Computed values

r2SCAN meta-GGA gives Zr4MgN6 in C2/m (temperature: 300) a r2SCAN-BTE phonon thermal conductivity at 300 K, maximised over all directions of 5.84 W/(m K), an average LTC at 300 K excluding isotope scattering, from r2SCAN Boltzmann transport calculations of 5.05 W/(m K), a fractional four-phonon contribution to the inverse lifetime of heat-carrying phonons at 300 K from Boltzmann transport theory at the r2SCAN level of 18.4 %, a phonon mean-free-path at a normalised accumulated thermal conductivity of 0.5 at 300 K (Peierls–Boltzmann equation, r²SCAN) of 50.0 nm, a BTE-calculated LTC along the a axis at 300 K using r2SCAN of 4.38 W/(m K) and a b-axis lattice thermal conductivity at 300 K from the Boltzmann transport equation with r2SCAN of 5.13 W/(m K).
r2SCAN meta-GGA gives NaLaAlSbO6 in R3 (temperature: 300, grain: 20) a r2SCAN-BTE phonon thermal conductivity at 300 K, maximised over all directions of 3.86 W/(m K), an average LTC at 300 K excluding isotope scattering, from r2SCAN Boltzmann transport calculations of 3.52 W/(m K), a fractional four-phonon contribution to the inverse lifetime of heat-carrying phonons at 300 K from Boltzmann transport theory at the r2SCAN level of 17.4 %, a phonon mean-free-path at a normalised accumulated thermal conductivity of 0.5 at 300 K (Peierls–Boltzmann equation, r²SCAN) of 3.1 nm, a BTE-calculated LTC along the a axis at 300 K using r2SCAN of 3.34 W/(m K) and a b-axis lattice thermal conductivity at 300 K from the Boltzmann transport equation with r2SCAN of 3.34 W/(m K).
r2SCAN meta-GGA predicts that GaMg2SbN4 in Pmn21 (temperature: 300) has a r2SCAN-BTE phonon thermal conductivity at 300 K, maximised over all directions of 75.78 W/(m K), an average LTC at 300 K excluding isotope scattering, from r2SCAN Boltzmann transport calculations of 64.50 W/(m K), a fractional four-phonon contribution to the inverse lifetime of heat-carrying phonons at 300 K from Boltzmann transport theory at the r2SCAN level of 2.5 %, a phonon mean-free-path at a normalised accumulated thermal conductivity of 0.5 at 300 K (Peierls–Boltzmann equation, r²SCAN) of 313.9 nm, a BTE-calculated LTC along the a axis at 300 K using r2SCAN of 75.78 W/(m K) and a b-axis lattice thermal conductivity at 300 K from the Boltzmann transport equation with r2SCAN of 46.09 W/(m K).
r2SCAN+rVV10 gives Sr2PrY2As4Br in P63/mmc (temperature: 300) a r2SCAN-BTE phonon thermal conductivity at 300 K, maximised over all directions of 5.15 W/(m K), an average LTC at 300 K excluding isotope scattering, from r2SCAN Boltzmann transport calculations of 4.05 W/(m K), a fractional four-phonon contribution to the inverse lifetime of heat-carrying phonons at 300 K from Boltzmann transport theory at the r2SCAN level of 16.0 %, a phonon mean-free-path at a normalised accumulated thermal conductivity of 0.5 at 300 K (Peierls–Boltzmann equation, r²SCAN) of 16.9 nm, a BTE-calculated LTC along the a axis at 300 K using r2SCAN of 5.15 W/(m K) and a b-axis lattice thermal conductivity at 300 K from the Boltzmann transport equation with r2SCAN of 5.15 W/(m K).
r2SCAN meta-GGA predicts that SnZrO4 in Pmmm (temperature: 300) has a r2SCAN-BTE phonon thermal conductivity at 300 K, maximised over all directions of 30.21 W/(m K), an average LTC at 300 K excluding isotope scattering, from r2SCAN Boltzmann transport calculations of 24.25 W/(m K), a fractional four-phonon contribution to the inverse lifetime of heat-carrying phonons at 300 K from Boltzmann transport theory at the r2SCAN level of 5.5 %, a phonon mean-free-path at a normalised accumulated thermal conductivity of 0.5 at 300 K (Peierls–Boltzmann equation, r²SCAN) of 46.4 nm, a BTE-calculated LTC along the a axis at 300 K using r2SCAN of 20.62 W/(m K) and a b-axis lattice thermal conductivity at 300 K from the Boltzmann transport equation with r2SCAN of 20.07 W/(m K).
r2SCAN meta-GGA gives CsHgAlSe3 in P21/c (temperature: 300) a r2SCAN-BTE phonon thermal conductivity at 300 K, maximised over all directions of 0.31 W/(m K), an average LTC at 300 K excluding isotope scattering, from r2SCAN Boltzmann transport calculations of 0.20 W/(m K), a fractional four-phonon contribution to the inverse lifetime of heat-carrying phonons at 300 K from Boltzmann transport theory at the r2SCAN level of 24.0 %, a phonon mean-free-path at a normalised accumulated thermal conductivity of 0.5 at 300 K (Peierls–Boltzmann equation, r²SCAN) of 1.5 nm, a BTE-calculated LTC along the a axis at 300 K using r2SCAN of 0.31 W/(m K) and a b-axis lattice thermal conductivity at 300 K from the Boltzmann transport equation with r2SCAN of 0.14 W/(m K).
r2SCAN+rVV10 predicts that InAlP2 in I-42d (temperature: 300) has a r2SCAN-BTE phonon thermal conductivity at 300 K, maximised over all directions of 28.88 W/(m K), an average LTC at 300 K excluding isotope scattering, from r2SCAN Boltzmann transport calculations of 28.63 W/(m K), a fractional four-phonon contribution to the inverse lifetime of heat-carrying phonons at 300 K from Boltzmann transport theory at the r2SCAN level of 8.3 %, a phonon mean-free-path at a normalised accumulated thermal conductivity of 0.5 at 300 K (Peierls–Boltzmann equation, r²SCAN) of 870.0 nm, a BTE-calculated LTC along the a axis at 300 K using r2SCAN of 28.88 W/(m K) and a b-axis lattice thermal conductivity at 300 K from the Boltzmann transport equation with r2SCAN of 28.88 W/(m K).
r2SCAN meta-GGA predicts that chalcopyrite copper gallium telluride in I-42d (temperature: 300) has a r2SCAN-BTE phonon thermal conductivity at 300 K, maximised over all directions of 11.84 W/(m K), an average LTC at 300 K excluding isotope scattering, from r2SCAN Boltzmann transport calculations of 12.08 W/(m K), a fractional four-phonon contribution to the inverse lifetime of heat-carrying phonons at 300 K from Boltzmann transport theory at the r2SCAN level of 15.0 %, a phonon mean-free-path at a normalised accumulated thermal conductivity of 0.5 at 300 K (Peierls–Boltzmann equation, r²SCAN) of 174.4 nm, a BTE-calculated LTC along the a axis at 300 K using r2SCAN of 11.84 W/(m K) and a b-axis lattice thermal conductivity at 300 K from the Boltzmann transport equation with r2SCAN of 11.84 W/(m K). When it is measured, the thermal conductivity is 5.5 W/(m K) (polycrystal, 97% dense, 300 K, absolute steady-state method).